Ge₃H₂Sn₃, 2D slab, outermost H replaced by Br
functional: r2SCAN meta-GGA
calculated E_g: 0.0 eV

WC-type MoN [P6̄m2, hexagonal]
functional: DFT (PBEsol)
calculated E_g: 0.0 eV
measured: MoN (phase not stated): band gap = 0 eV (a metal, no gap)

PtSeTe [P3m1, trigonal], 2D slab, 5-layer stack
functional: PBE+D3(BJ)
calculated E_g: 0.0 eV

(100)-oriented CMo₂NTi₂ surface [I4̄m2, tetragonal], film 8.5 angstroms in thickness
functional: DFT (PBE)
calculated E_g: 0.0 eV

(112̄0)-oriented IrRh₂ surface [P3̄m1, trigonal], film 5.4 angstroms in thickness
functional: DFT (PBE)
calculated E_g: 0.0 eV

3R-MoSSe [R3m]
functional: DFT-LDA
calculated E_g: 0.6 eV
measured: MoSSe (P3m1): band gap = 1.96 eV (film, 1 layer, 13 K, scanning tunnelling spectroscopy)

(001)-oriented rock salt AgCl surface [Fm3̄m, cubic], film 10.9 angstroms in thickness
functional: PBE0@PBE
calculated E_g: 3.3 eV
measured: bulk AgCl (Fm-3m): band gap = 3.2 eV (indirect)

Al2In2AsSb3 [Amm2]
functional: PBE0
calculated E_g: 1.3 eV

GeN₂Sn [Ima2, orthorhombic]
functional: HSE06@PBE
calculated E_g: 1.1 eV

(0001)-oriented hexagonal O₃Y₂ surface [P3̄m1, trigonal], film 11.8 angstroms in thickness
functional: revPBE
calculated E_g: 4.2 eV
measured: bulk O3Y2 (cubic, Ia-3): band gap = 5.6 eV

ZrTiO4 [I-4m2], (100) surface, 7.8 Å film
functional: HSE03
calculated E_g: 4.3 eV
measured: bulk ZrTiO4 (alloy, Pbcn): band gap = 3.65 eV (diffuse reflectance at room temperature)

Al₃La₂O₁₂ScY₂ [P4̄, tetragonal]
functional: DFT (PBEsol)
calculated E_g: 3.5 eV

BeSiP2, (11-20) film, about 11 Å thick (on the ordered crystal's own axes), with Sb for the outermost P
functional: HSE03
calculated E_g: 0.6 eV

HfSSe [P3m1, trigonal], 2D slab, 3-layer stack
functional: HSE06 hybrid DFT
calculated E_g: 1.3 eV

(110)-oriented PdSiTi surface [F4̄3m, cubic], film 4.1 angstroms in thickness
functional: HSE03
remark: doubtful: the step to a band edge, which was taken from another method's bands, may not hold here
calculated E_g: 0.6 eV

alpha-Br₃Ti, 2D slab, 2-layer stack
functional: optB88-vdW
calculated E_g: 0.0 eV

LaOI [P4/nmm]
functional: HSE03
calculated E_g: 4.3 eV
measured: optical gap = 4.82 eV (powder, diffuse reflectance edge)

3C-SiC [F-43m]
functional: PBEsol+D3
calculated E_g: 1.2 eV
measured: band gap = 2.36 eV (3C, 300 K)

Mg5ZnO6, (100) film, about 13 Å thick
functional: WC
calculated E_g: 3.4 eV

H₆MgSr₂, (101̄0) surface slab, ~9 Å thick, indexed on the ordered crystal's axes, outermost H replaced by Cl
functional: HSE06@PBE
calculated E_g: 3.3 eV

(100)-oriented Cs₂Se₃ surface [Cmc2₁, orthorhombic], film 12.2 angstroms in thickness
functional: PBE0@PBE
calculated E_g: 2.5 eV

CsGaSTe [Cc, monoclinic]
functional: DFT (PBE)
calculated E_g: 2.2 eV

(110)-oriented AlGaMn₂ surface [Pmmm, orthorhombic], film 8.7 angstroms in thickness
functional: r2SCAN meta-GGA
calculated E_g: 0.0 eV

GaN₆Sc₅ [C2/m, monoclinic]
functional: WC
calculated E_g: 0.2 eV

AuKNa₂O [P4/mmm, tetragonal]
functional: PW91
calculated E_g: 0.6 eV

(110)-oriented AlTa surface [P4/mmm, tetragonal], film 9.9 angstroms in thickness
functional: DFT (PBE)
calculated E_g: 0.0 eV
measured: bulk AlTa (phase not stated): band gap = 0 eV (metallic, no gap)

(101̄0)-oriented SmTe surface [P6₃/mmc, hexagonal], film 7.6 angstroms in thickness
functional: DFT-LDA
calculated E_g: 0.0 eV
measured: bulk SmTe (Fm-3m): band gap = 0.65 eV

Cd₄HgSe₃Te₂ [Cm, monoclinic]
functional: r2SCAN meta-GGA
calculated E_g: 0.6 eV

(0001)-oriented covellite CuS surface, film 22.0 angstroms in thickness
functional: DFT (PBE)
calculated E_g: 0.0 eV

Na2Cd3Se4 [P-43m]
functional: HSE06@PBE
calculated E_g: 1.8 eV

(110)-oriented CaO₆V₂ surface [C2/m, monoclinic], film 3.4 angstroms in thickness
functional: DFT (PBE)
calculated E_g: 2.7 eV

InGa3Se4 [Cm], sheet, 1 layer
functional: PBE+D3(BJ)
calculated E_g: 1.8 eV